We ran HSE06+D3 on DySeF [P4/nmm] (remark: 4f moments left out) and found that its net magnetic moment μ is 0.00 μ_B/atom. We ran RPA, on RPBE's structures on a (112)-oriented surface of lutetium copper silicide (LuCu$_2$Si$_2$) [I4/mmm] (sites: 1) and found that its RPA adsorption energy of H is -0.53 eV. We ran r2SCAN+rVV10 on a (20-21)-oriented surface of hcp Cu and found that its surface energy is 2.01 J m⁻². Experimentally, Cu (Fm-3m) has a mean surface energy of 1.75 J/m² (in ultra high vacuum or helium). When Ba(SCN)$_2$ [C2/c] is calculated with r2SCAN meta-GGA, the V/N is 21.9 Å³ per atom. Experimentally, it has a volume of 21.29 Å³/atom (diffraction). We ran band alignment in G0W0 (on r2SCAN's bands) on the (110) surface of chalcopyrite CdSnP2 [I-42d] and found that its EA (G0W0) is 4.75 eV. Experimentally, CdSnP2 (chalcopyrite, I-42d) has an electron affinity of 4.41 eV. We ran r2SCAN meta-GGA on LuFe10Si2 [Immm] and found that its elongation of the Wulff shape is 1.008, its flatness of the minimum-surface-energy crystal shape is 1.04, its fraction of the Wulff shape covered by the predominant {hkl} family is 17 %, its surface energy weighted by Wulff facet area fractions is 2.18 J m⁻², its E$_f$ of a 5 nm nanoparticle is 0.019 eV per atom and its degree of sphericity of the equilibrium crystal habit is 0.97. We ran r2SCAN meta-GGA on BaZnB2O5 [C2] and found that its V/N is 13.2 Å³ per atom. When BeGeSb$_2$ [I-42d] is calculated with HSE06 hybrid DFT, the computed bandgap is 0.52 eV. We ran the study of a defect (r2SCAN, against HSE06's band edges) on a N interstitial in gallium aluminum oxide (Ga$_2$Al$_4$O$_9$) [P-3c1] and found that its defect formation energy E$_f$ (E$_F$ at midgap, most favorable chemical potentials) is 7.51 eV and its interstitial E$_f$ at E$_F$ = E$_g$/2 (elemental chemical potential) is 6.48 eV. When BaBe$_2$Si$_2$O$_7$ [Pmn2$_1$] is calculated with HSE06 hybrid DFT, the computed minimum direct band gap is 7.98 eV and the computed SOC-corrected band gap is 7.64 eV. We ran G₀W₀@r2SCAN, before the exciton on lithium gallium fluoride (Li$_4$GaF$_7$) [F-43m] and found that its computed E$_g$ (G0W0, no excitonic correction) is 11.84 eV. When Au$_2$GeSe$_2$S [Cmc2$_1$] is calculated with r2SCAN+rVV10, the ΔE$_f$ is -0.03 eV per atom.